- rhombohedral CdGaSbTe(11-20) in R3m, 4.4 Å film: HSE06 hybrid DFT computed minimum direct energy gap 2.447 eV
- orthorhombic CdHg2SeTe2 in Imm2: HSE06 hybrid DFT computed minimum direct energy gap 0.261 eV
- BeO in P63/m, (0001) surface, 4.1 Å film: GGA-PBEsol computed minimum direct energy gap 5.422 eV; vs measured: bulk BeO (wurtzite, P63mc): band gap = 10.6 eV
- monoclinic CdZnGe2O6(001) in C2/c, 5.3 Å film: GGA-PBEsol computed minimum direct energy gap 1.028 eV
- cubic NiSeS(001) in P2_13, 8.5 Å film: HSE06 hybrid DFT (remark: doubtful) computed minimum direct energy gap 0.562 eV
- monoclinic BaC2(010) in C2/c, 7.1 Å film: r2SCAN meta-GGA (remark: doubtful: the cells may differ in a second way, such as a distortion that only some of them made, so their differences needn't come from the stated change) computed minimum direct energy gap 2.345 eV
- orthorhombic ScTaCo2Bi2 in Pmn2_1: SG4 computed minimum direct energy gap 0.763 eV
- monoclinic AlNbO4(001) in P2/c, 7.3 Å film: DFT-LDA computed minimum direct energy gap 2.686 eV
- monoclinic SrH2PbO2Br2(010) in Cm, 8.1 Å film: r2SCAN meta-GGA computed minimum direct energy gap 3.805 eV
- Ba2MgAs2 in Cmc21, (100) surface, 9.1 Å film: r2SCAN meta-GGA computed minimum direct energy gap 0.832 eV
- In2Ga2PSb3 in P3m1, (11-20) surface, 10.8 Å film: HSE06 hybrid DFT computed minimum direct energy gap 1.356 eV
- LuSeO3Cl in Pnma: HSE06 hybrid DFT computed minimum direct energy gap 6.202 eV